At the r²SCAN+U+rVV10 level, trigonal VWCl6 (space group P-31m) shows an incompressibility of 17 GPa. At the r2SCAN meta-GGA level, Os2Ga5Al (space group Cmm2) shows an incompressibility of 136 GPa. According to r2SCAN meta-GGA, rhombohedral MgAl3ZrN5 (space group R3m) has an incompressibility of 194 GPa. According to r2SCAN meta-GGA, rhombohedral CaHf5TiTaCo7Sb8 (space group R3m) has an incompressibility of 125 GPa. At the r2SCAN meta-GGA level, cubic AcGaO3 (space group Pm-3m) shows an incompressibility of 190 GPa. At the r2SCAN meta-GGA level, triclinic La4O4(Se2)(SeO3) (space group P-1) shows an incompressibility of 72 GPa. At the DFT (PBEsol) level, hexagonal Rh2Ir (space group P6_3/mmc) shows an incompressibility of 327 GPa. At the r²SCAN+rVV10 level, monoclinic CoWTe4 (space group P2_1/m) shows an incompressibility of 45 GPa. At the r²SCAN+rVV10 level, monoclinic ordered K0.5Na0.5Cu3S2 (space group C2/m) shows an incompressibility of 55 GPa. According to r2SCAN meta-GGA, orthorhombic Sc4TiO8 (space group Amm2) has an incompressibility of 153 GPa. At the r2SCAN meta-GGA level, rhombohedral V3Si2N6 (space group R3m) shows an incompressibility of 119 GPa. According to r2SCAN meta-GGA, CsHgSbTe3 (space group Pmn21) has an incompressibility of 11 GPa. According to r2SCAN meta-GGA, orthorhombic Zr4BN (space group Imma) has an incompressibility of 125 GPa. At the r²SCAN+U level, RbCrVO3F3 (space group Cc) shows an incompressibility of 74 GPa. At the r²SCAN+rVV10 level, cubic Cs3BaBi4O12 (space group Im-3m) shows an incompressibility of 116 GPa. At the r²SCAN+rVV10 level, Bi4Se2S (space group R-3m) shows an incompressibility of 38 GPa. At the r²SCAN+rVV10 level, cubic Sr2GaGeO6 (space group Fm-3m) shows an incompressibility of 179 GPa. According to r2SCAN meta-GGA, rhombohedral Mg3B4O (space group R-3m) has an incompressibility of 154 GPa. According to r²SCAN+U, β-Cu3V2O8 has an incompressibility of 84 GPa. Measurements on Cu3V2O8 (phase not stated) find a bulk modulus of 52 GPa. At the r²SCAN+U level, LiNiPO4 (space group Cmcm) shows an incompressibility of 134 GPa. In experiments on LiNiPO4 (Pnma), the bulk modulus is 94 GPa (powder, synchrotron XRD in a diamond anvil cell to 39.7 GPa). At the r²SCAN+rVV10 level, monoclinic BiO2 (space group C2/c) shows an incompressibility of 93 GPa. According to r2SCAN meta-GGA, TiVMoB6 (space group P6mm) has an incompressibility of 290 GPa. At the r2SCAN meta-GGA level, monoclinic MnIr2Se4 (space group C2/m) shows an incompressibility of 82 GPa. According to DFT (PBEsol), tetragonal WMo2Tc3Al (space group P4/mmm) has an incompressibility of 272 GPa.